Computed values

SnPtS2Se2, Bi substituting for Se in a sheet, 25% Bi | LDA (remark: doubtful) | DOS within ~0.4 eV of E_F: 0.278 states/eV per atom
NbReSi in P6̄2m, (101̄0) surface, film 17.9 angstroms in thickness | PBE | DOS within ~0.2 eV of E_F: 0.560 states/eV per atom
NbW in Cmmm | AM05 | theoretical band-gap energy: 0.0 eV
ClFPb in P6₃/mmc, (112̄0) surface, film 8.5 angstroms in thickness | PBE | surface energy γ: 0.2 J m-2
BiSbSnTe₄ in P2 | PW91 (remark: doubtful: the gap is so narrow that the bands may be crossed or inverted) | theoretical band-gap energy: 0.0 eV
MnAs (manganese arsenide) in Pnma | PBEsol | DOS within ~0.2 eV of E_F: 0.533 states/eV per atom | spin polarisation near the Fermi level: -44.22 % | maximum site-projected spin moment: 1.668 Bohr magnetons [measured: MnAs (NiAs type, P63/mmc): ordered moment = 3.5 μB (powder, for Mn, 130 K, magnetic form factor extrapolated to zero scattering vector, neutron diffraction)]
C₈Hf₇Zr in C2/m | PET-OMat-S (machine-learned potential) | polycrystalline shear modulus in the Voigt-Reuss-Hill approximation: 165.3 GPa | E_VRH: 400.7 GPa | isotropic Poisson ratio (VRH): 0.212
S₄TaW in Cm | MS2 (remark: doubtful: it includes the strain energy of another functional's geometry) | ΔE_f: -1.0 eV/atom
vacancy-ordered double perovskite Cs2SnCl6 in Fm-3m | HSE06@PBE | theoretical widest DOS gap near the Fermi level E_F: 4.008 eV | theoretical highest occupied to lowest unoccupied eigenvalue gap: 4.008 eV [measured: optical gap = 4.39 eV (powder, UV-vis absorption edge)]
N₅Sc₄Y in Immm, (010) surface, film 9.2 angstroms in thickness | PBE | ionization potential: 3.4 eV
Ge₃Si₅ in Cm | r2SCAN (remark: doubtful) | ΔE_mix vs. C2/m Si and C2/m Ge: 6.607 meV atom⁻¹
TaMoO4 in Pm | rev-vdW-DF2 | ΔE_f: -2.3 eV/atom